Computed values

Crystal  Space group  System  Functional  Remark  Electron effective mass [m_0]  measured
SnSSe  Cc  uniaxial strain ε = -1.6% along [010]  PBE  -  0.31  -
W3MoS8  Imm2  -2% biaxial strain in the (010) plane  PBE+D3(BJ)  doubtful  0.47  -
CdSn2ZnO4  Imm2  at 3 GPa  rev-vdW-DF2  -  0.70  -
cubic RbPbI3  Pm-3m  -  revPBE  -  0.19  -
WMoSe2Te2  P3m1  +1.5% uniaxial strain along [11-20], other dimensions held  LDA  doubtful  0.59  -
NaBaZrBiO6  P4/nmm  uniaxially strained by -1.5% along [110], zero transverse strain  r2SCAN  -  0.38  -
Sr2TiGeO6  Fm-3m  -  PBE  doubtful  1.53  -
CdZnGa4O8  F-43m  -  PBEsol  -  0.21  -
AgCd2CCl  P4/mmm  -  LAK  doubtful  0.24  -
GaAl2B2As5  Imm2  uniaxially strained by -3% along [100], zero transverse strain  mBJ  -  0.39  -
scandium indium aluminum nitride (Sc2InAlN4)  R-3m  -  PBE  -  0.51  -
strontium calcium titanium oxide (SrCaTi2O6)  Cmmm  -  PBE  -  0.59  -
wurtzite ZnS  -  -  LDA  -  0.16  electron mass = 0.28 m_e (experimental value quoted from Madelung's 1992 compilation)
InGa2Al2N5  R3m  +3% uniaxial strain along [1-100], other dimensions held  PBEsol  -  0.16  -
Mg6O5S  P2/m  -  LDA  -  0.31  -
Na2Si2O5  Ccc2  +1% biaxial strain in the (001) plane  r2SCAN  -  0.52  -